Compound; Symmetry; Functional; Result; measured
rubidium carbonate; P2₁/c; optB86b-vdW; volume per atom 17.5 Å³/atom; volume = 17.97 Å³/atom (diffraction)
tetragonal CsPb₂Br₅; -; PBEsol, Reuss's bound, as under hydrostatic pressure; B0 13 GPa; bulk modulus = 11.5 GPa (tetragonal layered, high-pressure diffraction)
MgCr2O4; Fd-3m; BEEF-vdW; volume per atom 10.7 Å³/atom; volume = 10.32 Å³/atom (293 K, diffraction)
wurtzite magnesium telluride; -; DFT (r2SCAN); volume per atom 34.0 Å³/atom; volume = 32.42 Å³/atom (diffraction)